First-principles data

GeSnSTe (No. 123) by r²SCAN → mean atomic volume 26 Å³/atom
In2Ga5As7 (No. 160) by PET-OMAD-S (machine-learned potential) → ΔH_f -0.3 eV per atom
Sr2TiSnO6 (No. 87), at 6 GPa by GGA-PBE → theoretical minimum vertical band gap 3.080 eV
ZrSiO4 (F-43m), -1.5% biaxial strain in the (110) plane by GGA-PBEsol → lowest optical phonon frequency at Γ (imaginary shown as negative) -52.20 cm⁻¹
MoO3, two-dimensional crystal by WC → E_vac − E_CBM 6.8 eV
InBNSb (No. 156) by MACE-MPA-0 (machine-learned potential) (remark: without LO-TO splitting) → ω_max(Γ) 633 cm⁻¹
Fe2Si (P63/mmc), at 3 GPa by GGA-PBEsol → N(E) within ~0.2 eV of E_F 0.992 states/eV per atom, spin polarization near the Fermi level -37.67 %, largest atomic spin magnetic moment 2.013 μ_B
antiperovskite Fe3ZnC by DFT-LDA → N(E) within ~0.2 eV of E_F 0.668 states/eV per atom, spin polarization near the Fermi level -75.69 %, largest atomic spin magnetic moment 1.459 μ_B
SiO2 (No. 82), +1.5% (110) biaxial strain by Tersoff (force field) → mean atomic volume 17 Å³/atom [expt.: unstrained SiO2 (P3221): volume 12.56 Å³/atom (298 K, diffraction)]
InAuO (No. 67), -1.5% (001) biaxial strain by GGA-PBE → mean atomic volume 21 Å³/atom
Ag2AuIn3Sn2 (No. 6) by WC (remark: doubtful: it includes the strain energy of another functional's geometry) → ΔH_f -0.1 eV per atom
ordered In0.5Al1.5O3 (No. 8), +2.4% (010) biaxial strain by MACE-MPA-0 (machine-learned potential) → mean atomic volume 11 Å³/atom
InGaZnO4 (R3m), +1% biaxial strain in the (0001) plane by GGA-PBEsol → theoretical band gap 1.1 eV [expt.: unstrained InGaZnO4 (R-3m): band gap 3.5 eV (single crystal)]
Cs4K2Mn2O7 (No. 14) by r²SCAN → largest atomic spin magnetic moment 2.780 μ_B
ordered ZnS0.875Se0.125 (No. 156) by RPBE → theoretical minimum vertical band gap 2.008 eV
ZrCoSi2 (No. 31) by PET-OMat-S (machine-learned potential) → bulk modulus K 157 GPa
Fe13Co3 (No. 123) by DFT-LDA → N(E) within ~0.4 eV of E_F 0.651 states/eV per atom, spin polarization near the Fermi level -13.73 %, largest atomic spin magnetic moment 2.619 μ_B
SnPbSSe, two-dimensional crystal, in-plane ε_xx = ε_yy = +1.5% by PET-MAD-S 1.6 (machine-learned potential) → strain energy 2.804 meV/atom, mean normal membrane stress (tension positive) 0.611 N/m
BeSiCTe, two-dimensional crystal by r²SCAN (remark: doubtful) → E_vac − E_CBM 4.5 eV
Hf3ZrS5Se3 (Cm), +1% biaxial strain in the (100) plane by r²SCAN+D3(BJ) → mean atomic volume 24 Å³/atom
LaLuY2O6 (P3m1), -2.25% biaxial strain in the (0001) plane, other dimensions held by rev-vdW-DF2 (remark: doubtful: it includes the strain energy of another functional's geometry) → strain energy 10.71 meV/atom
CoPt3Si4 (Pm) by SevenNet-l3i5 (machine-learned potential) → ΔH_f -0.6 eV per atom
ordered W0.5Mo0.5Si2 (No. 3) by PBE0 (remark: doubtful: the step to a band edge, which was taken from another method's bands, may not hold here) → theoretical minimum vertical band gap 1.732 eV
MnAuFeO4 (No. 62) by PBE+U → mean atomic volume 12 Å³/atom
Na7Cr5O12 (No. 12) by PBE+U → mean atomic volume 11 Å³/atom
Hg2Zn2S3Se (No. 156), lattice fixed to that of Cd2Zn2S3Se by SevenNet-0 (machine-learned potential) → lowest optical phonon frequency at Γ (imaginary shown as negative) 18.08 cm⁻¹
Pb2ZrHfO6 (No. 160), ε_[0001] = +1.6%, uniaxial by WC → theoretical minimum vertical band gap 3.014 eV
BaNbMnSb2 (No. 119) by SevenNet-0 (machine-learned potential) → lowest optical phonon frequency at Γ (imaginary shown as negative) 35.00 cm⁻¹
Bi3SbTe6 (No. 160) by PET-MAD-S 1.6 (machine-learned potential) (remark: doubtful: it includes the strain energy of another functional's geometry) → ΔH_f -0.2 eV per atom
GeSiCSn (No. 25) by PBE+D3 → mean atomic volume 18 Å³/atom
Ni3Cu (No. 65) by r²SCAN (remark: doubtful: it includes the strain energy of another functional's geometry) → ΔH_f 0.0 eV per atom
ordered V3Ge0.5Si0.5 (No. 200), uniaxial [001] strain of +1%, laterally clamped by GGA-PBE → mean distance to the closest neighbouring atom 2.396 Å, smallest first-neighbour distance of vanadium 2.287 Å, distance from V to its farthest first-shell neighbor 2.925 Å